Calculated properties

r2SCAN+DMFT at 600 K with a fixed double counting run on V2MnB2 (P4/mbm) finished: visible light transmittance of a 10 nm metal film (DMFT) = 16 %, calculated paramagnetic-state gap in the dynamical mean-field theory calculation of optical properties = 0.0 eV, conductivity spectral weight from 0 to 0.5 eV in DMFT, normalised to its band-theory value = 93 %, α_DMFT(λ = 5000 nm) = 32.3 per μm, DMFT reflectance at 5000 nm = 88 %, solar-weighted absorptance of a smooth, flat surface from dynamical mean-field theory = 39.9 %
r2SCAN+DMFT at 600 K with a fixed double counting run on Tb2Fe17C2 (C2/m) (remark: 4f levels left out) finished: visible light transmittance of a 10 nm metal film (DMFT) = 19 %, calculated paramagnetic-state gap in the dynamical mean-field theory calculation of optical properties = 0.0 eV, conductivity spectral weight from 0 to 0.5 eV in DMFT, normalised to its band-theory value = 81 %, α_DMFT(λ = 5000 nm) = 31.2 per μm, DMFT reflectance at 5000 nm = 85 %, solar-weighted absorptance of a smooth, flat surface from dynamical mean-field theory = 32.4 %
r2SCAN+DMFT at 600 K with no U on the anions and a fixed double counting run on skutterudite BaFe4Sb12 finished: visible light transmittance of a 10 nm metal film (DMFT) = 12 %, calculated paramagnetic-state gap in the dynamical mean-field theory calculation of optical properties = 0.0 eV, conductivity spectral weight from 0 to 0.5 eV in DMFT, normalised to its band-theory value = 72 %, α_DMFT(λ = 5000 nm) = 14.3 per μm, DMFT reflectance at 5000 nm = 71 %, solar-weighted absorptance of a smooth, flat surface from dynamical mean-field theory = 44.9 %; vs observed: band gap = 0 eV (a metal, no gap)
r2SCAN+DMFT at 600 K with a fixed double counting run on Ho2Co15Ni2 (R-3m) (remark: 4f levels left out) finished: visible light transmittance of a 10 nm metal film (DMFT) = 22 %, calculated paramagnetic-state gap in the dynamical mean-field theory calculation of optical properties = 0.0 eV, conductivity spectral weight from 0 to 0.5 eV in DMFT, normalised to its band-theory value = 85 %, α_DMFT(λ = 5000 nm) = 39.7 per μm, DMFT reflectance at 5000 nm = 89 %, solar-weighted absorptance of a smooth, flat surface from dynamical mean-field theory = 32.4 %
r2SCAN+DMFT at 600 K with a fixed double counting run on D03 Mn3Si finished: visible light transmittance of a 10 nm metal film (DMFT) = 15 %, calculated paramagnetic-state gap in the dynamical mean-field theory calculation of optical properties = 0.0 eV, conductivity spectral weight from 0 to 0.5 eV in DMFT, normalised to its band-theory value = 65 %, α_DMFT(λ = 5000 nm) = 23.6 per μm, DMFT reflectance at 5000 nm = 84 %; vs observed: band gap = 0 eV (a metal, no gap)
r2SCAN+DMFT at 600 K with a fixed double counting run on Er2Mn2C3 (C2/m) (remark: 4f levels left out) finished: visible light transmittance of a 10 nm metal film (DMFT) = 28 %, calculated paramagnetic-state gap in the dynamical mean-field theory calculation of optical properties = 0.0 eV, conductivity spectral weight from 0 to 0.5 eV in DMFT, normalised to its band-theory value = 97 %, α_DMFT(λ = 5000 nm) = 23.0 per μm, DMFT reflectance at 5000 nm = 81 %, solar-weighted absorptance of a smooth, flat surface from dynamical mean-field theory = 50.5 %